DFT results

Calculations on CsAuI2Cl in I4/mmm with DFT (PBE) yield an atomic volume of 41.2 Å³/atom.

Calculations on Li8Sb2O9 in P-1 with DFT (r2SCAN) yield an atomic volume of 10.0 Å³/atom.

With DFT (r2SCAN), we obtain for NaRhTiO4 in Cmc21 an atomic volume of 10.5 Å³/atom.

With DFT (r2SCAN), we obtain for Cs2Cu3CdSe4 in P-4m2 an atomic volume of 25.8 Å³/atom.

Experiment gives Bi2WO6 (Pca21) a volume of 13.53 Å³/atom (296 K, diffraction). Calculations on Bi2WO6 in Aea2 with DFT (r2SCAN) yield an atomic volume of 13.9 Å³/atom.

With DFT (r2SCAN), we obtain for SrCaCrTcO6 in P21 an atomic volume of 11.5 Å³/atom.

Calculations on Ta2Ni3Si in P63/mmc with DFT (PBE) yield an atomic volume of 13.1 Å³/atom.

Calculations on TiW5C6 in R-3m with DFT (r2SCAN) yield an atomic volume of 10.3 Å³/atom.

With r2SCAN+rVV10, we obtain for KTl2VO4 in P-1 an atomic volume of 19.1 Å³/atom.

Calculations on Na3Cu2(PO4)3 in C2/c with DFT (r2SCAN) yield an atomic volume of 11.5 Å³/atom.

With HSEsol, we obtain for Rb2TeBr2Cl4 in I4/m an atomic volume of 31.6 Å³/atom.

With r2SCAN+U, we obtain for BiCoO3 in P21/c an atomic volume of 11.4 Å³/atom.

With r2SCAN+U, we obtain for Mn2O3(OH) in C2/m an atomic volume of 9.0 Å³/atom.

With DFT (r2SCAN), we obtain for ZrMn2Co2P2 in Pnnm an atomic volume of 12.8 Å³/atom.

With DFT (PBE), we obtain for NpPd2Ge2 in I4/mmm an atomic volume of 18.7 Å³/atom.

With r2SCAN+U, we obtain for Li4Fe3MoO8 in R-3m an atomic volume of 9.4 Å³/atom.